Q: What does HSE give for the neutral Vac_Si defect in tetragonal Mg2SiTe4 [I-42m, No. 121] (56-site supercell)?
A: The calculated largest gap near EF is 1.538 eV and the calculated HOMO-LUMO gap is 1.538 eV.

Task: estimate the rMS-RPBEl result for the neutral Vac_Si defect (site 2 of 5) in monoclinic CSi4 [C2, No. 5] (40-site supercell).
Answer: calculated largest gap near EF 0.221 eV and calculated HOMO-LUMO gap 0.000 eV
Measurements on Si0.8C0.2 (alloy, amorphous) find a band gap of 2.0 eV (film, plasma-deposited from SiH4 and C2H4).

Task: estimate the HISS result for Sc substituting for Y in M'-YTaO4 [P2/c] (1 in 4).
Answer: calculated largest gap near EF 6.799 eV and calculated HOMO-LUMO gap 6.799 eV
Measurements on undoped YTaO4 (P2/c) find a band gap of 5.1 eV (powder, absorption edge and luminescence excitation).

Q: What does LDA give for Pd substituting for W in WO3 [P-421m] (1 in 8) (remark: doubtful: the moment doesn't fit the electron count, so bands are partly filled on this k-mesh)?
A: The calculated largest gap near EF is 0.525 eV and the calculated HOMO-LUMO gap is 0.000 eV.
Experimentally, WO3 (P21/c) has a band gap of 2.7 eV (n-type).